First-principles data

At the r2SCAN meta-GGA level, K₅Mo₄SbO₁₆ (C2/c, #15) shows a calculated energy band gap of 3.5 eV.
At the HSE06 hybrid DFT level, B3 AlP shows a calculated energy band gap of 2.3 eV. Experimentally, it has a band gap of 2.43 eV.
According to HSE06 hybrid DFT, AgAuSe (C2/m, #12) has a calculated energy band gap of 1.3 eV.
At the HSE06 hybrid DFT level, LiLa₃SnTe₃ (P2₁/m, #11) shows a calculated energy band gap of 0.0 eV.
According to HSE06 hybrid DFT, Ag₂MgSn₂Cl₈ (C2/m, #12) has a calculated energy band gap of 4.1 eV.
At the r2SCAN meta-GGA level, Ta₉W₁₂SnBi (P4/nmm, #129) shows a calculated energy band gap of 0.0 eV.
According to r2SCAN meta-GGA, VCr₂ (I4/mmm, #139) has a calculated energy band gap of 0.0 eV.
According to evGW0, CsTaS₃ (Cmc2₁, #36) has a calculated energy band gap of 1.7 eV.
At the r2SCAN+rVV10 level, Ba6Mg7F26 (Immm) shows a calculated energy band gap of 8.1 eV.
According to HSE06 hybrid DFT, byströmite (MgSb₂O₆) has a calculated energy band gap of 3.3 eV. Experimentally, it has an optical gap of 4.3 eV (powder, optical).
According to HSE06 hybrid DFT, Mg4ZnO5 (I4/m) has a calculated energy band gap of 5.2 eV.
At the r2SCANh level, Li₂CoO₃ (C2/m, #12) shows a calculated energy band gap of 2.0 eV.